DFT results

When KDyTiO₄ (Pbcm) is calculated with r²SCAN (remark: 4f levels left out), the calculated bandgap energy is 2.84 eV. We ran HSEsol on InGa₁₅Te₈Se₃₂ (I4̄) and found that its calculated bandgap energy is 2.19 eV. When LaCoPO (P4/nmm) is calculated with r²SCAN, the calculated bandgap energy is 0.00 eV. When LaCoPO (P4/nmm) is measured, the band gap is 0 eV (metallic, no gap). When MgCdZn₂S₄ (I4̄2m) is calculated with DD-RSH-CAM with spin-orbit coupling, the calculated bandgap energy is 3.96 eV.